Simulation summary

Ge3PbC4 [P-6m2]
functional: GFN1-xTB (tight binding)
remark: doubtful: it relaxed to a cell whose proportions differ from the given one's by over 8%; without LO-TO splitting
highest phonon wavenumber at q = 0 (without LO–TO splitting): 1099 1/cm

monoclinic Hf1 O8 Si1 Sn2 [#12]
functional: DFT (r2SCAN)
direction-averaged hole mass m_h (harmonic mean): 1.719 m_0

CaRh2GaSi [I4mm], at 15 GPa
functional: PBEsol+DMFT
theoretical energy band gap: 0.00 eV

tetragonal Au1 C1 Fe1 Sc2 [#123], at 4 gigapascals
functional: PET-OMat-S (machine-learned potential)
remark: without LO-TO splitting
highest phonon wavenumber at q = 0 (without LO–TO splitting): 825 1/cm

tetragonal Ba3 Cu2 O5 S2 Sc2 [#139], uniaxially strained by -1.5% along [001]
functional: evGW@r2SCAN
theoretical direct band gap: 3.183 eV
measured: unstrained Ba3 Cu2 O5 S2 Sc2 (I4/mmm): band gap = 3.27 eV (powder, diffuse reflectance)

rhombohedral In2 P2 Sr1 [#166]
functional: PET-OMat-S (machine-learned potential)
compression modulus: 50 GPa

rhombohedral At2 Cd1 [#166], at 0.5 gigapascals
functional: PET-MAD-S 1.6+D3(BJ) (machine-learned potential)
remark: without LO-TO splitting
highest phonon wavenumber at q = 0 (without LO–TO splitting): 124 1/cm

LaPtIn3 [I4mm]
functional: PET-OMAD-S (machine-learned potential)
remark: doubtful: it relaxed to a cell whose proportions differ from the given one's by over 8%
C44: 33.28 GPa
Poisson's ratio ν_H in the Hill approximation: 0.327
polycrystalline longitudinal sound velocity: 3.422 km/s
transverse acoustic velocity v_T in polycrystalline form: 1.737 km/s
Debye temperature Θ_D from the average sound velocity: 200.4 K